Simulation summary

Compound & Symmetry & Case & observed & Theory & Remark & Result \\
\hline
CuPt-ordered InGaAs2 & R3m & (11-20) surface, 4.2 Å film & - & DFT (LDA) & - & ionization energy 5.38 eV \\
trigonal TaW$_{3}$Se$_{4}$Te$_{4}$ & No. 156 & Br atom occupying a Te lattice site (BrTe) (site 2 of 4), 1 out of 12 & - & DFT-r2SCAN & - & density of states within about 0.4 eV of the Fermi level 0.357 states/eV per atom \\
GaAs & - & (110) slab, about 10 Å thick, with antimony in place of the outermost arsenic & - & DFT-PBE & - & electron affinity 4.11 eV \\
trigonal NbWS$_{3}$Se & No. 156 & - & - & rev-vdW-DF2 & doubtful & density of states within about 0.4 eV of the Fermi level 0.387 states/eV per atom \\
trigonal WRuN$_{2}$ & No. 156 & neutral N self-interstitial ($\mathrm{N_{i}}$), 32-atom supercell, referenced to the pure elements & - & DFT-r2SCAN & - & formation energy 5.14 eV \\
zinc-blende AlP & No. 216 & - & smallest direct gap 3.63 eV (zincblende, at zone centre, extrapolated to 0 K) & DFT (LDA) & - & theoretical smallest direct gap 3.073 eV \\
monoclinic ordered Ga$_{0.6}$Al$_{0.4}$As$_{0.4}$P$_{0.6}$ & No. 8 & - & - & PET-OMAD-S (machine-learned potential) & - & formation energy -0.41 eV/atom \\
trigonal MgGeN$_{2}$ & No. 156 & (11-20)-oriented surface, 8.1 Å thin film & MgGeN2 (Pna21): band gap 4.28 eV (film, optical transmittance) & DFT-HSE06 & - & theoretical band gap 1.91 eV \\